Calculated properties

PBEsol run on Heusler TiFe2Sn (Fm-3m, No. 225) finished: volume per atom = 13.2 Å³ per atom; vs lab value: volume 13.96 Å³/atom (diffraction)
mBEEF run on MgCdS2 (P-4m2) finished: volume per atom = 24.1 Å³ per atom
PET-OMAD-S (machine-learned potential) run on La2Ru2GeSi (P4mm, No. 99) finished: volume per atom = 21.2 Å³ per atom
SevenNet-l3i5 (machine-learned potential) run on Zr2Cu3In2 (R-3m, No. 166) finished: volume per atom = 19.1 Å³ per atom
SevenNet-0 (machine-learned potential) run on BaGa2 (Fd-3m, No. 227) finished: volume per atom = 26.3 Å³ per atom
PBEsol run on Rh3Zn (Pmmm, No. 47) finished: volume per atom = 13.4 Å³ per atom
TM run on Cs2MgGeTe4 (I-42m, No. 121) finished: volume per atom = 37.1 Å³ per atom
HSE06 run on Sr2Ca2Ru4SiGe3 (I4mm, No. 107), (001) plane strained biaxially by +2.4% finished: volume per atom = 22.3 Å³ per atom
HSE06 run on rock-salt MgS (Fm-3m) finished: volume per atom = 17.5 Å³ per atom; vs lab value: volume 17.61 Å³/atom (diffraction)
CHGNet 0.3.0 (machine-learned potential) run on NaZn2GaO4 (I-42m, No. 121) finished: volume per atom = 12.8 Å³ per atom
r²SCAN run on TaNbMo6 (P4/mmm) finished: volume per atom = 16.1 Å³ per atom
LDA run on CsIrS2 (P-3m1, No. 164) finished: volume per atom = 21.5 Å³ per atom
PBEsol run on ZnSiN2 (I-42d), at 10 GPa finished: volume per atom = 9.8 Å³ per atom
HSE06 run on MgRhCuSn (F-43m) finished: volume per atom = 15.7 Å³ per atom
rev-vdW-DF2 run on Sb2SSe2 (C2/m, No. 12) finished: volume per atom = 26.8 Å³ per atom
rVV10 run on PtSBr2 (P2_1/m, No. 11) finished: volume per atom = 25.3 Å³ per atom
HSE06+D3(BJ) run on Hf2TiSSe5 (Cm, No. 8), at p = 6 GPa finished: volume per atom = 20.1 Å³ per atom
r²SCAN run on LaTa2Ge2 (I4/mmm, No. 139) finished: volume per atom = 20.7 Å³ per atom
LDA run on Mg3Zr (P4/mmm, No. 123) finished: volume per atom = 20.9 Å³ per atom
SevenNet-0 (machine-learned potential) run on ScNi4In (F-43m) finished: volume per atom = 13.7 Å³ per atom
r²SCAN run on MgHg3Te4 (Amm2) finished: volume per atom = 35.1 Å³ per atom
PET-MAD-S 1.6 (machine-learned potential) run on In2Al2P3As (P-4m2), -1.5% uniaxial strain along [110] finished: volume per atom = 23.5 Å³ per atom
r²SCAN run on Cs2Rb2CdP2 (R-3m, No. 166) finished: volume per atom = 43.3 Å³ per atom
r2SCAN+rVV10 run on PtIrGe2 (Pmc2_1, No. 26) finished: volume per atom = 15.8 Å³ per atom
HISS run on SrCuO6I (P312, No. 149), -0.75% axial strain in the [1-100] direction finished: volume per atom = 13.3 Å³ per atom
r²SCAN run on rubidium dibromoiodide (P6_3/mmc, No. 194) finished: volume per atom = 54.7 Å³ per atom
HSE06 run on Pt2IrCu3 (P4/mmm, No. 123) finished: volume per atom = 13.4 Å³ per atom
N12 run on GaAlN2 (P4/mmm, No. 123), -1.5% axial strain in the [100] direction finished: volume per atom = 8.6 Å³ per atom
HSE06 run on TiFeIrIn (F-43m, No. 216) finished: volume per atom = 14.7 Å³ per atom
r2SCAN+SOC run on GeSi3C3Sn (R3m) finished: volume per atom = 14.0 Å³ per atom
GAM run on InGa3PSb3 (P3m1, No. 156), +1% axial strain in the [0001] direction finished: volume per atom = 30.7 Å³ per atom
r2SCAN+D3(BJ) run on Ga2TeS (R3m, No. 160), at p = 4 GPa finished: volume per atom = 23.5 Å³ per atom